Computed values

crystal  space group  system  experiment  method  remark  result
BaMoP2O8  C2/m  -1% isotropic strain within the (001) plane  unstrained BaMoP2O8 (C2/m): volume 14.06 Å³/atom (diffraction)  PET-OMat-S (machine-learned potential)  -  cell volume per atom 14.7 Å³ per atom
potassium niobium oxide (KNbO3)  P4mm  -2.4% isotropic strain within the (001) plane  -  PBE+D3(BJ)  doubtful: it relaxed to a cell whose proportions differ from the given one's by over 8%  energy relative to the unstrained structure 15.40 meV per atom; mean in-plane stress σ_∥ (positive = tensile) -7.017 GPa
Hg2AsCl  R3m  -  -  DFT-LDA  -  c33 46.49 GPa; c44 1.69 GPa
MgHgS2  R3m  -1.5% isotropic strain within the (0001) plane  -  vdW-DF-cx  without LO-TO splitting  top zone-centre optical mode 347 1/cm
Mg2CdZn2Se5  Imm2  -  -  GGA-PBEsol  -  static ε_r 9.2
MgAuP  Pnma  -  -  HSE  -  calculated energy gap 0.00 eV
NaLi2Te3  P-62m  -  -  GGA-PBEsol  -  formation energy per atom -0.68 eV per atom
ZrNbN2  P-6m2  -  -  r²SCAN  -  DOS near E_F (about ±0.2 eV) 0.384 states/eV per atom; Fermi velocity averaged over the Fermi surface 4.170 10⁵ m/s
Zn2SnGeO6  R3  -3% isotropic strain within the (0001) plane  -  GGA-PBE  -  energy relative to the unstrained structure 24.45 meV per atom; mean in-plane stress σ_∥ (positive = tensile) -12.11 GPa
CoMn  Cmmm  pressurized to 6 GPa  -  GGA-PBEsol  -  lattice parameter along the a axis 2.673 angstrom; lattice constant b 3.978 angstrom; length of lattice vector c 3.964 angstrom; volumetric mass density 8.970 g/cm^3; ⟨d_NN⟩ 2.391 angstrom; average Mn-site bond length (8 nearest neighbors) 2.394 angstrom
Li2Cl3  R-3c  -  -  GGA-PBEsol  doubtful: it includes the strain energy of another functional's geometry  formation energy per atom -1.29 eV per atom
PbCaTi2O6  Cmcm  -  -  MACE-MPA-0 (machine-learned potential)  without LO-TO splitting  top zone-centre optical mode 767 1/cm
NaO3Cl  P2_1/m  -  NaO3Cl (cubic, P213): Debye temperature 319.7 K (298 K, from elastic constants, Hill average of room-temperature constants, resonance)  GGA-PBEsol  -  Debye temperature Θ_D from the average sound velocity 227.7 K
Sr3RuFeO6  R-3c  -  -  PBE+U  -  net spin moment 0.55 μ_B/atom
BaCaTi2O6  P4/mmm  +1% [001] uniaxial strain  -  r²SCANh  -  calculated energy gap 3.04 eV
Pb2ZrSnO6  I4mm  -  -  GGA-PBEsol  -  volumetric mass density 8.512 g/cm^3; ⟨d_NN⟩ 2.140 angstrom; lattice parameter along the a axis 5.818 angstrom; length of lattice vector c 8.303 angstrom; average Zr-site bond length (6 nearest neighbors) 2.082 angstrom